First-principles data

Calculations on ZrNbMo (I4mm) with HSE06 hybrid DFT yield a density of states within about 0.2 eV of the Fermi level of 0.954 states/eV per atom and a mean Fermi velocity of 3.902 10⁵ m/s.

Calculations on TaNb₂HfN₄ (Pmm2) with PET-OMAD-S (machine-learned potential) yield a volume of 10.9 Å³ per atom.

With HSE06 hybrid DFT, we obtain for Ru₂Ir (P-6m2) a lowest optical phonon at the zone centre (negative if imaginary) of 84.22 cm⁻¹.

With DFT (PBEsol), we obtain for MgTaIr2 (I4/mmm) a bulk modulus of 241 GPa.

Calculations on Al₇AsSb₆ (R3m) with DFT (PBEsol) yield a hole mass (harmonic mean over directions) of 0.189 m_e, a shear modulus (Hill average) of 29.82 GPa, a Young's modulus (Hill average) of 75.86 GPa, an elastic constant C11 of 99.93 GPa and an elastic constant C12 of 35.28 GPa.

Calculations on Sr3CdIn6O12Te (R3m) with r2SCAN meta-GGA yield a volume of 22.3 Å³ per atom.

Calculations on Au₄Sc (I4/m) with r2SCAN meta-GGA yield a resistivity from phonons at 300 K (in the basal plane) of 11.06 μΩ cm, a resistivity from phonons at 300 K (along c) of 11.23 μΩ cm, an electron-phonon coupling constant λ of 0.214 and an electrons' mean free path at 300 K of 15.92 nm.

With vdW-DF-C09, we obtain for tetragonal CHN (I4mm) (at 1.5 GPa) a volume of 10.4 Å³ per atom.

Calculations on In₅NAs₄ (R3m) with HSE06 hybrid DFT yield a calculated band gap of 0.00 eV.

Calculations on Ta₄W₅ (P-3m1) with r2SCAN+SOC yield a density of states within about 0.2 eV of the Fermi level of 0.644 states/eV per atom.

With r2SCAN meta-GGA, we obtain for CsKLi₂ZrSe₄ (P2) (uniaxial [100] strain of -1%) a lowest optical phonon at the zone centre (negative if imaginary) of 23.64 cm⁻¹, a mean electronic relative permittivity of 3.792 and a long-wavelength refractive index (mean over directions) of 1.947.

Calculations on RbIn₄I₅ (I4/m) (ε_biax = +0.75% in the (001) plane) with r2SCAN meta-GGA (remark: without LO-TO splitting) yield a highest zone-center phonon frequency of 107 cm⁻¹.

With DFT (PBEsol), we obtain for SrMgPd₂ (R-3m) an elastic constant C13 of 21.41 GPa, an elastic constant C33 of 67.62 GPa, an elastic constant C44 of 18.81 GPa, a Drude plasma energy (mean over directions) of 4.953 eV, a Drude plasma energy (in the basal plane) of 5.486 eV and a Drude plasma energy (along c) of 3.660 eV.

Calculations on NaCl-type LaSe with DFT (PBEsol) yield a volume of 27.3 Å³ per atom. In experiments on it, the volume is 27.65 Å³/atom (diffraction).

With PET-OMat-S (machine-learned potential), we obtain for AuCu₃Zn₄ (P4/mmm) a bulk modulus of 111 GPa.

Calculations on CdPbO₃ (R-3) with r2SCAN meta-GGA yield a formation energy of -1.13 eV per atom.

With SevenNet-0 (machine-learned potential), we obtain for TaNbC2 (R3m) an elastic constant C44 of 116.4 GPa, a Poisson's ratio (Hill average) of 0.312, a longitudinal speed of sound in a polycrystal of 6.486 km/s, a transverse speed of sound in a polycrystal of 3.389 km/s and an elastic Debye temperature of 498.2 K.

Calculations on Mn₄Zn₃GaPb₄ (Amm2) with AM05 (remark: not the ground state) yield a net magnetic moment of 1.10 μB per atom.

Calculations on Na2ThAu2Se4 (C2/m) with DFT (PBEsol) (remark: without LO-TO splitting) yield a highest zone-center phonon frequency of 186 cm⁻¹.

With revTPSS, we obtain for Ga₂BSb₃ (P3m1) a density of states within about 0.2 eV of the Fermi level of 0.046 states/eV per atom.

Calculations on Ir2Si (P-62m) with PET-OMat-S (machine-learned potential) yield a formation energy of -0.34 eV per atom.

Calculations on TaVGa2 (Amm2) (+1.6% biaxial strain in the (001) plane, other dimensions held) with MS-PBEl yield a calculated band gap of 0.00 eV.

With r2SCAN meta-GGA, we obtain for TlCdInCl₆ (P312) (remark: without LO-TO splitting) a highest zone-center phonon frequency of 267 cm⁻¹.

Calculations on TaS (I41md) with r2SCAN meta-GGA yield a density of 11.54 g/cm³, a mean distance to the nearest neighbour of 2.500 Å, a lattice constant a of 3.311 Å, a lattice constant c of 11.19 Å and a mean distance from the Ta site to its 6 nearest neighbours of 2.511 Å. Experimentally, TaS (phase not stated) has a density of 9.2 g/cm³.

With DFT (PBEsol), we obtain for Sn₂Ge₄SiC (Fmm2) a volume of 21.8 Å³ per atom.

With r2SCAN meta-GGA, we obtain for BePbSb₂ (I-42d) a lattice constant a of 6.155 Å, a lattice constant c of 12.39 Å, a density of 6.504 g/cm³, a mean distance to the nearest neighbour of 2.578 Å, a shortest distance from Sb to its first shell of neighbours of 2.464 Å and a longest distance from Sb to its first shell of neighbours of 2.464 Å.

Calculations on CoCuPd₈ (Cmmm) (3 GPa) with GAM yield a net magnetic moment of 0.44 μB per atom.

Calculations on Hf₆CuAg₅ (Cmm2) with PET-MAD-S 1.6 (machine-learned potential) yield a volume of 18.9 Å³ per atom.

Calculations on ZrSe3 (P21/m) (+2% uniaxial strain along [010], other dimensions held) with GFN1-xTB (tight binding) yield a lowest optical phonon at the zone centre (negative if imaginary) of 44.46 cm⁻¹.

Calculations on B₂PSb (R3m) (under biaxial strain of +4.5% in the (11-20) plane, other dimensions fixed) with DFT (PBEsol) (remark: doubtful: the gap is so narrow that the bands may be crossed or inverted) yield a calculated smallest direct gap of 0.945 eV.

With WC, we obtain for Ca4PBiBrCl (P2/m) a mean electron effective mass of 0.28 electron masses.

With PET-OMat-S (machine-learned potential), we obtain for In2Al2P3As (Fmm2) a volume of 24.1 Å³ per atom.